DFT results

Calculations on TiV3In2Si2 (space group P3m1, No. 156) with PBEsol yield an average volume per atom of 16.7 Å³/atom.

Calculations on La326 (La3Ni2O6) (space group I4/mmm, No. 139) with PBEsol yield an average volume per atom of 13.4 Å³/atom. In experiments on it, the volume is 13.83 Å³/atom (298 K, diffraction).

With HSE06+D3, we obtain for C16H11ClO (space group P1) an average volume per atom of 10.3 Å³/atom. In experiments on it, the volume is 10.22 Å³/atom (100 K, diffraction).

Calculations on tetragonal pentamolybdenum trisilicide (space group I4/mcm, No. 140) (pressurized to 6 GPa) with r2SCAN yield an average volume per atom of 13.9 Å³/atom. Measurements on Mo5Si3 (I4/mcm) at ambient pressure find a volume of 14.17 Å³/atom (diffraction).

With PBEsol, we obtain for Ru4IrPtNi2Al8 (space group Fmm2, No. 42) an average volume per atom of 13.0 Å³/atom.

Calculations on Fe2PtPd4Ni5 (space group Pm, No. 6) (+0.75% equibiaxial strain in (001)) with PBEsol yield an average volume per atom of 12.6 Å³/atom.

Calculations on Mn2CoGe (space group F-43m, No. 216) (pressurized to 8 GPa) with PBEsol yield an average volume per atom of 11.0 Å³/atom.

Calculations on Sc3SbSe2Te4 (space group Pm, No. 6) with HSE06+D3 yield an average volume per atom of 28.5 Å³/atom.

Calculations on YTaN2 (space group P3m1, No. 156) (P3m1 atomic arrangement with 38% mixed pairs) with MACE-MPA-0 (machine-learned potential) yield an average volume per atom of 12.2 Å³/atom.

With r2SCAN+SOC, we obtain for W2Mo5 (space group I4/mmm, No. 139) an average volume per atom of 15.7 Å³/atom.

Calculations on Ca2V3O8 (space group C2/m, No. 12) (+0.75% equibiaxial strain in (001)) with r2SCAN yield an average volume per atom of 11.9 Å³/atom.

With MACE-MPA-0 (machine-learned potential), we obtain for Nb6MnMg (space group Pm-3, No. 200) ([111] axis strained uniaxially by -0.8%) an average volume per atom of 17.7 Å³/atom.

Calculations on NbS2 (space group P63/mmc) (started as P63/mmc) with LDA yield an average volume per atom of 17.7 Å³/atom.

With r2SCAN, we obtain for MoNi3 (space group P63/mmc, No. 194) an average volume per atom of 11.6 Å³/atom. In experiments on MoNi3 (Pmmn), the volume is 11.90 Å³/atom (diffraction).

With r2SCAN, we obtain for 4H-silicon carbide (space group P63mc, No. 186) (input structure: variant 1 in space group P63mc) an average volume per atom of 10.3 Å³/atom. In the lab, SiC (R3m) shows a volume of 10.36 Å³/atom (diffraction).

With PBEsol, we obtain for K2CoF6 (space group Fm-3m, No. 225) (remark: doubtful) an average volume per atom of 14.5 Å³/atom.